Calculated properties

DFT (LDA) gives FePdAs2Se2 (space group P21, no. 4) (pressurized to 7.5 GPa) a calculated energy gap of 0.25 eV.

Measurements on unstrained Al2S3 (α, P61) find a band gap of 4.1 eV (300 K). hybrid DFT (HSE06) gives Al2S3 (dialuminum trisulfide) (space group Cc, no. 9) (in the unit cell of Ga2S3) a calculated energy gap of 3.96 eV.

DFT (PBEsol) gives Ge3Si (space group P-6m2, no. 187) (uniaxial strain ∥ [0001]: +1%) (remark: doubtful: the gap is so narrow that the bands may be crossed or inverted) a calculated energy gap of 0.08 eV.

HSE06@PBE predicts that cristobalite-type boron arsenate (-3% (001) biaxial strain) has a calculated energy gap of 6.38 eV.

PBEsol+D3(BJ) predicts that BiSbTe3 (space group P21/m, no. 11) (remark: doubtful: the gap is so narrow that the bands may be crossed or inverted) has a calculated energy gap of 0.04 eV.

RPBE predicts that a two-dimensional (2D) nanosheet of VFeCl6 (in the unit cell of VFeBr6) has a calculated energy gap of 0.00 eV.

When unstrained Te (trigonal, P3121) is measured, the band gap is 0.32 eV (quoted from earlier literature). GW (G0W0@PBE) gives trigonal tellurium (-1% (0001) biaxial strain) a calculated energy gap of 0.38 eV.

DFT (r2SCAN) predicts that Sr2WMoO6 (space group Fm-3m, no. 225) has a calculated energy gap of 0.00 eV.

HSE06@PBE predicts that GaAl3P3As (space group Cm, no. 8) (-1% (001) biaxial strain) has a calculated energy gap of 2.03 eV.

DFT (PBEsol) gives ZrGeSi2O8 (space group C2, no. 5) (C2 ordered phase, 100% dissimilar pairs) a calculated energy gap of 4.58 eV.

DFT (PBEsol) gives Sn2Si3CGe4 (space group R3m, no. 160) (+1.5% (0001) biaxial strain) a calculated energy gap of 0.00 eV.

PBEsol+D3(BJ) predicts that In2GaAlO6 (space group R3, no. 146) has a calculated energy gap of 1.78 eV.

Measurements on Ga2AlN3 (alloy, P63mc) find a band gap of 4.09 eV (film, photoluminescence peak). PBEsol+D3 predicts that Ga2AlN3 (space group P3m1, no. 156) has a calculated energy gap of 2.42 eV.

GFN1-xTB (tight binding) gives NbSSe (space group R3m) (+1.6% biaxial strain in the (0001) plane, other dimensions held) a calculated energy gap of 0.00 eV.

LDA+SOC predicts that a two-dimensional (2D) nanosheet of WTe2 (tungsten(IV) telluride) has a calculated energy gap of 0.89 eV.

DFT (PBE) gives CuCo2InO4 (space group C2/m, no. 12) (+2% (001) biaxial strain, out-of-plane dimension fixed) a calculated energy gap of 0.00 eV.

DFT (r2SCAN) predicts that Pt7PdGeSi7 (space group Pm) (+0.75% uniaxial strain along [001]) has a calculated energy gap of 0.00 eV.

Measurements on Si (Fd-3m) find a band gap of 1.12 eV (diamond structure). DFT (PBEsol) predicts that diamond cubic elemental silicon (space group Fd-3m, no. 227) has a calculated energy gap of 0.47 eV.

GLLB-SC predicts that GeSiO4 (space group I41md, no. 109) (uniaxial strain ∥ [001]: +2.25%) has a calculated energy gap of 5.00 eV.

DFT (PBE) gives HfZrTi2S8 (space group Cmm2, no. 35) a calculated energy gap of 0.16 eV.

DFT (PBE) gives V2SnGe (space group Pmmm, no. 47) (pressurized to 12 GPa) a calculated energy gap of 0.00 eV.

HSEsol predicts that a sheet of WSeTe has a calculated energy gap of 1.97 eV.

LAK gives LiNbO3-type InFeO3 (remark: not the ground state) a calculated energy gap of 1.47 eV.

DFT (PBEsol) gives Mo3Sb7 (space group Im-3m) (+1.5% uniaxial strain along [111]) a calculated energy gap of 0.00 eV.

DFT (PBEsol) gives Ba2CeMoSe6 (space group P4/mmm, no. 123) a calculated energy gap of 0.00 eV.

When unstrained ZnTe (F-43m) is measured, the band gap is 2.26 eV (298 K). DFT (LDA) predicts that ZnTe (zinc telluride) (space group P6422, no. 181) (+0.75% (0001) biaxial strain) has a calculated energy gap of 0.43 eV.

MS2 predicts that Ag4Br3Cl (space group Pm-3m, no. 221) has a calculated energy gap of 0.94 eV.

hybrid DFT (HSE06) predicts that InCrO3 (space group R3c, no. 161) (+2% (10-10) biaxial strain) has a calculated energy gap of 3.36 eV.

HSEsol gives Cs4PbCTe (space group R3m, no. 160) a calculated energy gap of 1.79 eV.

LAK predicts that TiSi3O8 (space group C2/m, no. 12) has a calculated energy gap of 2.40 eV.

In experiments on unstrained SiC (phase not stated), the band gap is 2.3 eV (298 K, one of two polymorphs). DFT (PBE) predicts that 14H-carborundum (-1.2% (0001) biaxial strain) has a calculated energy gap of 1.74 eV.

HSE06@PBE gives In4Te2SeS (space group Cm, no. 8) (-1.5% (100) biaxial strain) a calculated energy gap of 0.77 eV.